Calculated properties

- CaIn2O4 (Fd-3m): DFT-HSE06 lattice constant a 9.268 Å, density 5.568 g/cm³, mean distance to the nearest neighbour 2.199 Å, shortest distance from Ca to its first shell of neighbours 2.235 Å, longest distance from Ca to its first shell of neighbours 2.235 Å
- ScInS2 (P63/mmc), -4.5% biaxial strain in the (0001) plane, other dimensions held: r2SCANh calculated band gap 1.0 eV
- beta-magnesium silver antimonide, under biaxial strain of +0.75% in the (100) plane: optB88-vdW volume 23 Å³/atom; vs observed: unstrained MgAgSb (I-4c2): volume = 22.27 Å³/atom (diffraction)
- Cu2InAlS4 (I-42m), -4.5% uniaxial strain along [001]: HISS calculated smallest direct gap 2.362 eV, energy relative to the unstrained cell 7.055 meV/atom, uniaxial stress, positive in tension -2.437 GPa